CsFe<sub>2</sub>F<sub>7</sub> (space group P4/mmm, #123) by r2SCAN+U fit to orders, Monte Carlo -> T_N from exchange constants fitted to spin-configuration energies 296 K
Li<sub>5</sub>Ni<sub>2</sub>O<sub>2</sub>F<sub>5</sub> (space group I4/mmm, #139) by r2SCAN+U fit to orders, Monte Carlo -> T_N from exchange constants fitted to spin-configuration energies 142 K
FeOF (space group Pca21), transition: Néel by r2SCAN+U fit to orders, Monte Carlo -> T_N from exchange constants fitted to spin-configuration energies 445 K [experiment: FeOF (P42/mnm): Néel temperature 315 K]
LiFeS<sub>2</sub> (space group I-42d, #122), transition: Néel by r2SCAN fit to orders, Monte Carlo -> T_N from exchange constants fitted to spin-configuration energies 1134 K
potassium ferrite (space group Pna2<sub>1</sub>, #33), transition: Néel by r2SCAN+U fit to orders, Monte Carlo -> T_N from exchange constants fitted to spin-configuration energies 786 K [experiment: KFeO2 (Pbca): Néel temperature 1000 K (roughly, by neutron diffraction, on a powder)]
Sr<sub>3</sub>V<sub>2</sub>H<sub>2</sub>O<sub>5</sub> (space group Immm, #71) by r2SCAN fit to orders, Monte Carlo -> T_N from exchange constants fitted to spin-configuration energies 251 K
Ni<sub>6</sub>MnO<sub>7</sub> (space group R-3m, #166), transition: Néel by r2SCAN+U fit to orders, Monte Carlo -> T_N from exchange constants fitted to spin-configuration energies 322 K
HeCoF<sub>3</sub> (space group P4/mbm, #127) by r2SCAN+U fit to orders, Monte Carlo -> T_N from exchange constants fitted to spin-configuration energies 567 K
MnB2O4 (space group I-4), transition: Néel by r2SCAN+U fit to orders, Monte Carlo -> T_N from exchange constants fitted to spin-configuration energies 32 K
rhombohedral bismuth ferrite by r2SCAN+U fit to orders, Monte Carlo -> T_N from exchange constants fitted to spin-configuration energies 546 K [experiment: Néel temperature 633 K]
TlCrCl<sub>3</sub> (space group C222<sub>1</sub>, #20), transition: Néel by r2SCAN+U fit to orders, Monte Carlo -> T_N from exchange constants fitted to spin-configuration energies 146 K
o-lithium manganese(III) oxide by r2SCAN+U fit to orders, Monte Carlo -> T_N from exchange constants fitted to spin-configuration energies 141 K [experiment: Néel temperature 261.5 K (by neutron diffraction, on a powder)]